Calculated properties

compound; space group; experimental value; theory; volume [Å³/atom]
Sr2Pd6Sn; C2/m; -; r²SCAN+rVV10; 19.8
Ag2HgGeTeSe3; Cm; -; r²SCAN+rVV10; 27.2
cobalt metal (Co); Fm-3m, no. 225; volume = 11.17 Å³/atom (diffraction); r²SCAN; 10.8
MgZrO3; P21/c; -; r²SCAN; 11.7
BiCdCs; P4/nmm, no. 129; -; r²SCAN+rVV10; 37.9
Cd15NiO16; Im-3m; -; HSE06; 12.8
Ce2ZrO6; P-3m1; -; r²SCAN; 12.6
C6H8N4; P21/c, no. 14; -; r²SCAN; 9.7
Nb4CuTe2Se6; C2/m, no. 12; -; r²SCAN+rVV10; 22.1
CoTe7S8O32; P1, no. 1; -; r²SCAN; 15.0
CdCs6Se4; P63mc, no. 186; -; r²SCAN; 42.8
V4Sr4O11; Pm, no. 6; -; r²SCAN; 12.3